Task: estimate the DFT-PBEsol result for Fe2Co2PtNi(010) surface [Amm2, orthorhombic] (3.6-Å-thick slab).
Answer: electron work function 4.86 eV

Task: estimate the DFT-PBEsol result for a neutral Al vacancy (site 1 of 3) in Al5B2P7 [Cm] (28-atom cell, from the pure elements) (remark: doubtful: it relaxed to a cell whose proportions differ from the given one's by over 8%).
Answer: defect formation enthalpy ΔH_f 3.17 eV

Task: estimate the DFT-r2SCAN result for a (001) slab of NbB (approximately 8 Å thick, with Ta on the outermost Nb sites).
Answer: N(E) within ~0.2 eV of E_F 0.247 states/eV per atom

Q: What does DFT-PBEsol give for a neutral vacancy on the sulfur sublattice (next to 2 Mg and 4 Pb) in Mg2Pb2SSe3 [P1, triclinic] (32-atom cell, chemical potentials of the pure elements)?
A: The defect formation enthalpy ΔH_f is 2.58 eV.

Q: What does WC give for VTaC2(110) surface [P4/mmm, tetragonal] (8.6-Å-thick slab)?
A: The electron work function is 3.86 eV.

Q: What does DFT-r2SCAN give for ordered AlAs0.5P0.5 [P-4m2, tetragonal]?
A: The average volume per atom is 21.6 Å^3/atom.

Task: estimate the DFT-PBE result for a (001) film of NiCu4 (about 11 Å thick ({311} on the underlying cubic axes), with Al for the outermost Cu).
Answer: average nearest-neighbor distance ⟨d_NN⟩ 2.513 Å, height difference Δz between the highest and lowest atoms 9.642 Å and substituent–host nearest-neighbor distance in the film 2.490 Å

Task: estimate the MACE-MPA-0 (machine-learned potential) result for CdCuS2 [P3m1, trigonal].
Answer: average volume per atom 21.7 Å^3/atom

Q: What does PET-OMat-S (machine-learned potential) give for LiSr3CaGaAs4 [Cm, monoclinic]?
A: The average volume per atom is 27.3 Å^3/atom.

Task: estimate the PBE+D3(BJ) result for a sheet of MoSeTe [P63mc] (2 layers) (remark: doubtful).
Answer: ionization potential (IP) 4.18 eV

Q: What does DFT-r2SCAN give for Ti substituting for Nb in HfTaNbC3 [I4mm] (1 in 5)?
A: The N(E) within ~0.4 eV of E_F is 0.288 states/eV per atom.

Task: estimate the DFT-PBE result for neutral aluminum on the yttrium site in YAlSi [Cmcm, orthorhombic] (36-atom cell, chemical potentials of the pure elements) (remark: doubtful: it includes the strain energy of another functional's geometry).
Answer: defect formation enthalpy ΔH_f 3.00 eV

Task: estimate the DFT (LDA) result for a nanosheet of α-TiCl3 (1-layer-thick film).
Answer: net spin moment 0.25 μ_B/atom

Task: estimate the DFT-PBEsol result for ordered Ca0.5Sr0.5O2(100) surface [I422, tetragonal] (7.3-Å-thick slab).
Answer: ionization potential (IP) 3.66 eV

Task: estimate the DFT-PBE result for Pt3In5Ga(100) surface [I-4m2, tetragonal] (6.8-Å-thick slab).
Answer: average nearest-neighbor distance ⟨d_NN⟩ 2.711 Å, vertical distance between the film's topmost and bottommost nuclei 4.972 Å and closest atom–atom distance 2.567 Å

Experiment gives SiO2 (phase not stated) a mean surface energy of 0.287 J/m² (surface free energy in vacuo).
Task: estimate the SevenNet-0 (machine-learned potential) result for the (110) facet of orthorhombic tridymite (SiO2) [C2221, orthorhombic] (4.4-Å-thick slab).
Answer: surface energy 0.54 J m-2

Task: estimate the r2SCAN+D3(BJ) result for scandium replacing titanium in TiSnSSe3 [Pm, monoclinic] (dopant: Sc, 12.5%).
Answer: lattice constant a 6.011 Å, b lattice parameter 3.648 Å, c-axis length 6.509 Å, mean distance between the dopant and its 6 nearest neighbours 2.667 Å and ΔV/V (per-atom volumes) 0.311 %

Experiment gives ZrO2 (P42/nmc) a band gap of 5.8 eV (tetragonal).
Q: What does DFT-PBE give for ZrO2 [P42/nmc, tetragonal]?
A: The theoretical VBM–CBM gap is 4.02 eV.

Q: What does DFT (LDA) give for B2 NiAl?
A: The N(E) within ~0.2 eV of E_F is 0.418 states/eV per atom.

Q: What does DFT-r2SCAN give for nitrogen replacing oxygen (next to 2 Al and 2 Y) in YAlO3 [R32, rhombohedral] (dopant: N, 4.17%)?
A: The total spin magnetic moment of the cell is 1 μB and the largest atomic spin magnetic moment is 0.591 μB.

Task: estimate the PBE+D3(BJ) result for the (100) surface of CuBiOTe [P4/nmm] (10.0 Å film).
Answer: electron work function 3.77 eV

In the lab, HgS (F-43m) shows a volume of 25.05 Å³/atom (diffraction).
Task: estimate the PET-OMat-S (machine-learned potential) result for zinc blende HgS.
Answer: average volume per atom 27.0 Å^3/atom

Task: estimate the MACE-MPA-0 (machine-learned potential) result for ordered PdSi0.25Ge0.75 [Pm, monoclinic].
Answer: formation energy -0.48 eV atom⁻¹

Q: What does DFT-r2SCAN give for SnSi4C3Ge2 [P3m1, trigonal]?
A: The N(E) within ~0.4 eV of E_F is 0.115 states/eV per atom.

Q: What does PBEsol0 give for MgCd2Zn3O6 [C2, monoclinic]?
A: The theoretical maximum gap around the Fermi energy is 2.636 eV and the theoretical HOMO-LUMO energy gap ΔE_HL is 2.636 eV.

Q: What does DFT-r2SCAN give for Pb5SSe2Te2 [R3m, rhombohedral]?
A: The theoretical minimum direct band gap is 0.854 eV.

Task: estimate the DFT (LDA) result for a nanosheet of Ta3Cl8 (remark: doubtful: the average over energy may be far from the value at the Fermi level itself, and can even change the other way).
Answer: N(E) within ~0.4 eV of E_F 0.248 states/eV per atom

Task: estimate the PET-MAD-S 1.6 (machine-learned potential) result for ordered GaSb0.75As0.25 [P-43m, cubic].
Answer: average volume per atom 27.3 Å^3/atom

Q: What does DFT-PBE give for antimony replacing tellurium in K2Te [Immm, orthorhombic] (1-in-8 doping, with +1% equibiaxial strain parallel to (110))?
A: The lattice constant a is 5.762 Å, the b lattice parameter is 5.885 Å, the c-axis length is 8.322 Å, the mean distance between the dopant and its 8 nearest neighbours is 3.621 Å and the ΔV/V (per-atom volumes) is 0.058 %.

When GaSe (P-6m2) is measured, the ionisation energy is 5.4 eV (ultraviolet photoemission in ultrahigh vacuum).
Q: What does rev-vdW-DF2 give for a nanosheet of γ-GaSe (thickness of 3 layers) (remark: doubtful)?
A: The ionization potential (IP) is 5.47 eV.

Task: estimate the DFT-r2SCAN result for CoNiGeSi(110) surface [Pmm2, orthorhombic] (6.7-Å-thick slab).
Answer: surface energy 1.09 J m-2

Experiment gives Li2Sn5 (P4/mbm) a = 10.274, c = 3.125 Å (diffraction).
Task: estimate the DFT-PBEsol result for Li2Sn5 [P4/mbm].
Answer: lattice constant a 10.16 Å, c-axis length 3.112 Å, mass density 6.275 g/cc, average nearest-neighbor distance ⟨d_NN⟩ 3.007 Å and closest atom–atom distance 2.946 Å